Simulation summary

| compound | symmetry | experiment | method | calculated band gap [eV] |
|---|---|---|---|---|
| Cu₂HgS₂ | C2 | - | r2SCAN meta-GGA | 0.72 |
| Ge₂Mn₅P | Cmcm | - | r2SCAN meta-GGA | 0.00 |
| CuAlS2 | P-4m2 | CuAlS2 (I-42d): band gap 3.46 eV | HSE06 hybrid DFT | 2.80 |
| Rb₂O (rubidium oxide) | P6̄ | - | DD-r²SCANH with spin-orbit coupling | 4.24 |
| BaMgSe₆Zr₂ | P3̄1m | - | HSE06 hybrid DFT | 1.77 |
| Ag₃Cl₇Na₄ | I4/mmm | - | r²SCAN+rVV10 | 2.14 |
| Al₃O₆Sc | R3 | - | r2SCAN meta-GGA | 5.74 |
| IrPTi | P6₃mc | - | HSE06 hybrid DFT | 0.00 |